DFT results

| Crystal | Symmetry | System | Method | Result | experiment |
|---|---|---|---|---|---|
| NiGe₆ | R-3m, no. 166 | - | r2SCAN meta-GGA | V/N 19.4 Å^3/atom | - |
| Mn₄NbZr | R3m, no. 160 | (21-31) face | r²SCAN+rVV10 | surface energy per unit area 2.37 J m⁻² | - |
| germanium(II) telluride | R-3m, no. 166 | - | r²SCAN+rVV10 | bulk modulus 28 GPa | GeTe (R3m): bulk modulus 36.7 GPa (resonant ultrasound spectroscopy at room temperature) |
| V₂Cr₂CdAgSe₈ | Imm2, no. 44 | - | r²SCAN+rVV10 | maximum magnetic moment on an individual atom 2.96 Bohr magnetons; magnetisation μ_0M 0.34 T; absolute value of the spin polarization at E_F 86 %; energy of the lowest non-ferromagnetic order relative to the ferromagnetic state 23 meV per magnetic atom | - |
| BaSc₂Se₄O₁₂ | P-1, no. 2 | - | r²SCAN+rVV10 | V/N 15.4 Å^3/atom | - |
| Be₄ScC₂N | R-3m, no. 166 | - | r2SCAN meta-GGA | formation energy per atom -0.55 eV/atom | - |
| LaSbSe | Pnma, no. 62 | - | r²SCAN+rVV10 | net spin moment 0.00 μ_B/atom | - |
| BiAcOS₂ | P4/nmm, no. 129 | - | vdW-DF3-opt2 | density 7.20 g/cm³; E_compound − E_competing phases -4 meV per atom | - |
| AlCo₄Fe₂Ge | Amm2, no. 38 | - | r2SCAN meta-GGA | elastic shear modulus 113 GPa; Young's modulus 286 GPa | - |
| CuBiBaF₇ | P2₁/c, no. 14 | - | r2SCAN meta-GGA | density 6.18 g/cm³; E_compound − E_competing phases 27 meV per atom; cohesive energy E_c 4.29 eV/atom | - |
| Zr7O10(NO)F9 | P3c1 | - | HSE06 hybrid DFT | V/N 13.7 Å^3/atom | - |
| Ir₂Ca | P6₃/mmc, no. 194 | - | r2SCAN meta-GGA | net spin moment 0.00 μ_B/atom | - |
| InPt₄Y | F-43m, no. 216 | - | r2SCAN meta-GGA | density 14.96 g/cm³; E_compound − E_competing phases 42 meV per atom; cohesive energy E_c 5.74 eV/atom; DOS at the Fermi level 0.59 per eV per atom | - |
| MoTi₂ | I4/mmm, no. 139 | - | r2SCAN meta-GGA | formation energy per atom -0.04 eV/atom | - |
| CdTh₃As₂ | Cmcm, no. 63 | - | r²SCAN+rVV10 | elastic shear modulus 38.9 GPa; Young's modulus 103 GPa | - |
| filled skutterudite Fe₄CaAs₁₂ | - | (100) face | r2SCAN meta-GGA | surface energy per unit area 0.93 J m⁻² | - |